- Co3Pt3Ni2 in Pmm2: DFT-PBEsol formation energy -0.06 eV/atom
- Cu3AsS3 in R3c: PET-MAD-S 1.6 (machine-learned potential) (remark: without LO-TO splitting) highest zone-center phonon frequency 363 cm-1
- LaY in R-3m: DFT-PBEsol density of states within about 0.2 eV of the Fermi level 1.195 states/eV per atom, mean Fermi velocity 3.508 10⁵ m/s
- YAlO<sub>3</sub> in R-3c, same cell size and shape as InAlO<sub>3</sub>: HSE06@PBE calculated smallest direct gap 7.085 eV
- ordered W<sub>0.5</sub>Mo<sub>0.5</sub>Se<sub>2</sub>, free-standing 2D crystal: PBE+SOC hole mass (harmonic mean over directions) 0.476 m_e
- Pb<sub>4</sub>SSe<sub>2</sub>Te in Cm, under biaxial strain of +1.5% in the (100) plane: MACE-MPA-0 (machine-learned potential) energy relative to the unstrained cell 2.324 meV/atom, mean in-plane stress, positive in tension 0.781 GPa
- Ag<sub>3</sub>Bi in Pm-3m: PET-OMAD-S (machine-learned potential) shear modulus (Hill average) 23.12 GPa, Young's modulus (Hill average) 63.41 GPa, elastic constant C11 109.2 GPa, elastic constant C12 68.64 GPa, elastic constant C44 25.23 GPa, Poisson's ratio (Hill average) 0.371
- wurtzite AlN in P63mc, +1.5% biaxial strain in the (0001) plane: DFT-PBE (remark: without LO-TO splitting) highest zone-center phonon frequency 696 cm-1; vs expt.: AlN (F-43m): highest zone-centre phonon 646 cm⁻¹ (film, infrared spectroscopic ellipsometry)
- LaSi<sub>2</sub>TaO<sub>8</sub> in I-4m2: PW91 (remark: doubtful) mean electron effective mass 2.25 m_e
- SrAl<sub>2</sub>TiO<sub>6</sub> in I-42m: rigid-ion Morse (force field) (remark: doubtful: it relaxed to a cell whose proportions differ from the given one's by over 8%; without LO-TO splitting) highest zone-center phonon frequency 877 cm-1
- cubic Si<sub>3</sub>N<sub>4</sub>, under biaxial strain of +0.8% in the (001) plane: DFT (LDA) calculated smallest direct gap 3.134 eV; vs expt.: unstrained Si3N4 (γ, spinel, Fd-3m): band gap 5.05 eV
- CoBrCl, free-standing 2D crystal: DFT (r2SCAN) electron affinity 5.22 eV
- ordered AlSe<sub>0.5</sub>S<sub>0.5</sub> in P-6m2, same cell size and shape as Ga<sub>2</sub>SeS: PBE+D3(BJ) (remark: without LO-TO splitting) highest zone-center phonon frequency 477 cm-1
- ScAlN2O8 in C2, on the lattice of GaAlN2O8: B3LYP calculated band gap 6.17 eV
- AlTiCN in P4/mmm: DFT (LDA) volume 9.1 Å³/atom
- BiSbSe3 in R3m: rev-vdW-DF2 bulk modulus 37 GPa
- IrO<sub>2</sub> in P4<sub>2</sub>/mnm, uniaxial strain ∥ [001]: -3%: DFT-PBE density of states within about 0.2 eV of the Fermi level 0.473 states/eV per atom
- L10 MnGa in P4/mmm: DFT-PBE volume 13.5 Å³/atom
- Li<sub>2</sub>H<sub>2</sub>OS in Pm: DFT-PBE mean electron effective mass 0.53 m_e
- RbSrFe<sub>4</sub>As<sub>4</sub> in C2/m: DFT-PBEsol (remark: doubtful) largest spin moment on one atom 1.192 μB
- Ca2HfRuO6 in C2/m: SevenNet-0 (machine-learned potential) lowest optical phonon at the zone centre (negative if imaginary) 68.49 cm⁻¹
- GaAlNAs in P3m1, under biaxial strain of -2.4% in the (0001) plane: DFT-PBEsol strain normal to the (0001) plane 1.224 %
- cementite-type Pd<sub>3</sub>P, uniaxial strain ∥ [010]: -0.8%: DFT-PBEsol density of states within about 0.4 eV of the Fermi level 0.382 states/eV per atom, energy relative to the unstrained cell 0.471 meV/atom, uniaxial stress, positive in tension -1.024 GPa
- Pb<sub>2</sub>O<sub>3</sub> in Cmcm, uniaxial strain ∥ [100]: +1%: DFT-PBEsol volume 15.2 Å³/atom; vs expt.: unstrained Pb2O3 (P21/c): volume 15.28 Å³/atom (diffraction)
- Li<sub>3</sub>RuC<sub>4</sub> in Immm: DFT-PBEsol density 3.462 g/cm³, mean distance to the nearest neighbour 1.748 Å, lattice constant a 3.296 Å, lattice constant b 4.396 Å, lattice constant c 11.25 Å, mean distance from the Li site to its first shell of neighbours 2.302 Å
- 2H-WSSe in P63mc: DFT (LDA) calculated band gap 0.74 eV; vs expt.: WSSe (P3m1): optical gap 1.89 eV (film, 1 layer, 4 K, reflectance contrast and photoluminescence)
- CaSn<sub>3</sub>O<sub>4</sub>, free-standing 2D crystal: DFT-PBEsol formation energy -1.61 eV/atom
- InAlPAs in Pmm2, uniaxial strain ∥ [001]: -0.5%: DFT-PBEsol volume 24.0 Å³/atom
- Co<sub>3</sub>Al<sub>5</sub> in Pm, under biaxial strain of +1% in the (001) plane: DFT-PBEsol lattice constant a 4.316 Å, lattice constant b 2.791 Å, lattice constant c 8.723 Å, density 5.080 g/cm³, mean distance to the nearest neighbour 2.422 Å, shortest distance from Al to its first shell of neighbours 2.358 Å
- NbAl<sub>5</sub> in P6<sub>3</sub>22: DFT (r2SCAN) lowest optical phonon at the zone centre (negative if imaginary) 127.3 cm⁻¹
- Ba<sub>2</sub>TiMnO<sub>6</sub> in Fm-3m: DFT-PBEsol (remark: not the ground state) formation energy -2.76 eV/atom
- ScCu<sub>3</sub>In<sub>2</sub>O<sub>6</sub> in C2/m, (001) plane strained biaxially by +2.4%, remaining dimensions unchanged: DFT-PBEsol energy relative to the unstrained cell 11.20 meV/atom, mean in-plane stress, positive in tension 5.636 GPa